HSE12s run on monoclinic SbTe2 (#12), on the lattice of AsTe2 finished: calculated energy gap = 0.00 eV
r2SCAN run on monoclinic IrAg2In3 (#10) finished: calculated energy gap = 0.00 eV
PBE0 run on γ-magnesium dihydride, started as Pbcn finished: calculated energy gap = 5.47 eV
PBEsol+SOC run on triclinic Li2ReBr2Cl4 (#2) (remark: not the ground state) finished: calculated energy gap = 0.61 eV
HSEsol run on ZrAuGa (P63mc) finished: calculated energy gap = 0.00 eV
HSE06 run on monoclinic MgOsO4 (#13) finished: calculated energy gap = 0.00 eV
LDA (VWN) run on tetragonal ZnLa2 (#123) finished: calculated energy gap = 0.00 eV
vdW-DF-cx run on cubic CuSn2 (#225) finished: calculated energy gap = 0.00 eV
WC run on BaInGe (Pnma) finished: calculated energy gap = 0.00 eV
AM05 run on rhombohedral MgZn4Se2Te3 (#160) finished: calculated energy gap = 0.62 eV
PBEsol run on tetragonal BaCa2PBi (#99) finished: calculated energy gap = 1.19 eV
evGW0@PBEsol run on Sr4SnTe5 (I4/mmm), +0.75% uniaxial strain along [001] finished: calculated energy gap = 1.27 eV
r2SCAN run on tetragonal MgY3GaSi (#139) finished: calculated energy gap = 0.00 eV
r2SCAN run on Cs4Au2PBi (Amm2) finished: calculated energy gap = 1.24 eV
HSE12s run on orthorhombic Ba2PtAu (#38), at 6 GPa finished: calculated energy gap = 0.00 eV
r²SCAN+SOC run on orthorhombic Rb2PdS2 (#71), +1% uniaxial strain along [100], other dimensions held finished: calculated energy gap = 1.30 eV
CAM-B3LYP run on monoclinic Sr2H4Se3S (#8) finished: calculated energy gap = 6.92 eV
RS-DDH run on monoclinic Ba4SrAu2S7O (#8) finished: calculated energy gap = 1.41 eV
PBEsol run on CaGaAlS4 (P4/nbm) finished: calculated energy gap = 2.16 eV
optB88-vdW run on monoclinic scandium dioxide (#12), +3% uniaxial strain along [100] finished: calculated energy gap = 3.25 eV
WC run on Sr2ZnO3 (Immm) finished: calculated energy gap = 2.18 eV
r2SCAN run on HfTi2ZrO8 (Imm2) finished: calculated energy gap = 2.75 eV
HSE06 run on tetragonal Ta3Nb4 (#139), -1.5% biaxial strain in the (110) plane finished: calculated energy gap = 0.00 eV
PBE0 run on monoclinic SnSiO4 (#13) finished: calculated energy gap = 5.29 eV
HSE03+SOC run on monoclinic zirconium triselenide (#11), +3% biaxial strain in the (001) plane finished: calculated energy gap = 1.10 eV; vs expt.: unstrained ZrSe3 (P21/m): band gap = 1.1 eV (single crystal, 295 K, optical absorption)
DD-RSH-CAM+SOC run on tetragonal LaAgOSe (#129), +2% uniaxial strain along [001] finished: calculated energy gap = 2.44 eV
LDA run on rhombohedral Ge3Si (#160), +2% biaxial strain in the (0001) plane, other dimensions held finished: calculated energy gap = 0.15 eV
PBEsol run on rhombohedral KTlPb2Cl6 (#146), +3% biaxial strain in the (10-10) plane finished: calculated energy gap = 2.81 eV
r2SCAN run on monoclinic iridium tribromide (#12) finished: calculated energy gap = 1.76 eV
AK13 run on orthorhombic dicadmium stannate (#55), -2.4% biaxial strain in the (100) plane finished: calculated energy gap = 1.79 eV
HSE06 run on monoclinic RbLiCd3O4 (#8) finished: calculated energy gap = 2.09 eV
LDA run on trigonal SrCoO6Br (#149) finished: calculated energy gap = 0.83 eV